With DFT (r2SCAN), we obtain for a tetragonal Mo3Nb2Ta(101) slab in P4/mmm (12.1 Å thick) a density of states within about 0.2 eV of the Fermi energy of 0.847 states/eV per atom.
Calculations on an orthorhombic Ti2CaN3(100) slab in Immm (9.9 Å thick) with DFT (PBEsol) yield a density of states within about 0.2 eV of the Fermi energy of 0.424 states/eV per atom.
With SOGGA11, we obtain for rhombohedral Hg6BeTe7 in R3 a theoretical widest band gap in the vicinity of the Fermi level of 0.699 eV and a theoretical E_gap (HOMO-LUMO) of 0.699 eV.
With hybrid DFT (HSE06), we obtain for a neutral Se vacancy (site 1 of 4) in Pt4S3Se4Te in Cm (24-atom cell, from the pure elements) (remark: doubtful: it includes the strain energy of another functional's geometry) an energy of formation of 1.28 eV.
Calculations on substitutional antimony on the tungsten site (SbW) in cubic WFr2F6 in Fm-3m (sublattice concentration 1/4) with DFT (PBEsol) yield a substitutional energy of -1.62 eV.
With hybrid DFT (HSE06), we obtain for Mg substituting for Cu in SrCu4As2 in P42/mnm (1 in 16) a density of states within about 0.4 eV of the Fermi energy of 0.135 states/eV per atom.
Calculations on substitutional zirconium on the tungsten site (ZrW) in huanzalaite (magnesium wolframate) (sublattice concentration 1/4) with GAM yield a cell spin magnetic moment of 2 μ_B and a maximum atom-resolved spin moment of 0.580 μ_B.
Calculations on substitutional bismuth on the tellurium site (BiTe) (site 2 of 3) in trigonal ordered ZnS0.25Te0.75 in P3m1 (sublattice concentration 1/12) with DFT (PBEsol) yield a substitutional energy of 1.74 eV.
Calculations on a neutral sulfur vacancy (VS) (site 2 of 2) in monoclinic ZnCd5S2Te4 in Pm (24 atoms/cell) with optB88-vdW yield a theoretical widest band gap in the vicinity of the Fermi level of 0.786 eV and a theoretical E_gap (HOMO-LUMO) of 0.786 eV.
With HSE06+D3(BJ), we obtain for trigonal ordered Hf0.5Ti0.5SeTe in P3m1 a density of states within about 0.4 eV of the Fermi energy of 0.265 states/eV per atom.
Calculations on the (100) surface of MgLaRhSi2 in I-4m2 (8.2 Å film) with DFT (r2SCAN) yield an electron work function of 3.46 eV.
Calculations on substitutional silver on the tantalum site (AgTa) in cubic potassium metatantalate in Pm-3m (12.5% Ag doping) with DFT (r2SCAN) (remark: doubtful: the moment doesn't fit the electron count, so bands are partly filled on this k-mesh) yield a cell spin magnetic moment of 0.735 μ_B and a maximum atom-resolved spin moment of 0.039 μ_B.
With r2SCAN+SOC, we obtain for a cubic AlPdPtMg(110) slab in F-43m (13.1 Å thick) a density of states within about 0.2 eV of the Fermi energy of 0.405 states/eV per atom.
With DFT (r2SCAN), we obtain for a neutral Mo-on-W antisite (next to 7 Mo and 1 W) in W3Mo13 in Amm2 (32-atom cell) a density of states within about 0.4 eV of the Fermi energy of 0.601 states/eV per atom.
Calculations on trigonal nickel(II) perrhenate in P-3m1 with rVV10 (remark: without LO-TO splitting) yield a maximum zone-center phonon frequency (no LO-TO splitting) of 980 1/cm.
Calculations on a tetragonal PdTa(110) slab in P4/mmm (9.8 Å thick) with DFT (LDA) yield a density of states within about 0.2 eV of the Fermi energy of 0.979 states/eV per atom.
With DFT (PBEsol), we obtain for In substituting for Sn in YZnSn in P63/mmc (1 in 12) a density of states within about 0.4 eV of the Fermi energy of 0.203 states/eV per atom.
Calculations on the (001) surface of IrSbAs in P21/c (8.8 Å film) with HISS yield an electron work function of 4.89 eV.
Calculations on tetragonal Al5AgTi2 in P4/mmm with DFT (r2SCAN) yield a density of states within about 0.4 eV of the Fermi energy of 0.408 states/eV per atom.
Calculations on substitutional hafnium on the lutetium site (HfLu) in monoclinic lutetium dititanate in C2/m (sublattice concentration 1/6) with AM05 yield a cell spin magnetic moment of 1 μ_B and a maximum atom-resolved spin moment of 0.331 μ_B.
Calculations on TlMnAsI6 in P312 with vdW-DF2 yield a theoretical widest band gap in the vicinity of the Fermi level of 0.984 eV and a theoretical E_gap (HOMO-LUMO) of 0.984 eV.
Calculations on cubic IrMnMoSi in F-43m with TM (remark: doubtful) yield a density of states within about 0.2 eV of the Fermi energy of 0.307 states/eV per atom, a Fermi velocity averaged over the Fermi surface of 3.495 10⁵ m/s, a spin polarization near EF of 37.10 % and a maximum atom-resolved spin moment of 2.606 μ_B.
With MS-PBEl, we obtain for an orthorhombic Ni3Y2B6(010) slab in Cmmm (8.6 Å thick) an electron work function of 3.10 eV.
With rVV10, we obtain for orthorhombic neptunium(III) iodide in Cmcm a lattice parameter a of 4.333 angstrom, a b of 14.03 angstrom, a c lattice constant of 10.01 angstrom, a ρ_calc of 6.742 g/cm³, an avg. NN distance rNN of 3.217 angstrom and an average interlayer spacing of 7.016 angstrom. Experimentally, NpI3 (Cmcm) has a density of 6.82 g/cm³ (orthorhombic).
Calculations on Cs2PdH4 in P42/mnm with BLYP yield a volume of 26.9 Å^3/atom.
With DFT (r2SCAN), we obtain for a neutral Se-on-S antisite (site 4 of 5) in CdZn5S5Se in Cm (36-atom cell) an avg. 1NN radial relaxation around the defect (+ outward, − inward) of 0.086 angstrom and a greatest distance moved by any host atom of 0.087 angstrom.
With DFT (r2SCAN), we obtain for neutral antisite zinc on the platinum sublattice (ZnPt) (8-fold site) in tetragonal InZn4Pt3La2 in P-4m2 (30-atom host supercell, chemical potentials taken from the elemental phases) an energy of formation of 1.01 eV.
Calculations on hexagonal NiVP in P-62m with DFT (LDA) yield a density of states within about 0.4 eV of the Fermi energy of 0.943 states/eV per atom.
Calculations on Mn2Ga3 in P4/m with PBEsol+DMFT yield a long-time d-shell moment in the paramagnet (maximum over sites) of 2.781 μ_B and a largest instantaneous d-electron local moment of 3.127 μ_B.
With DFT (r2SCAN), we obtain for a neutral Hf vacancy in HfNi7As2 in I4/mmm (50-atom cell, from the pure elements) an energy of formation of 3.93 eV.
With N12, we obtain for orthorhombic copper germanium sulphide in Imm2 a theoretical electronic band gap of 0.00 eV. When Cu2GeS3 (Cc) is measured, the band gap is 1.59 eV (exciton photoluminescence).
With rev-vdW-DF2, we obtain for tetragonal Ti2FeSi2 in P4/mbm a net magnetization of 0.29 μ_B/atom.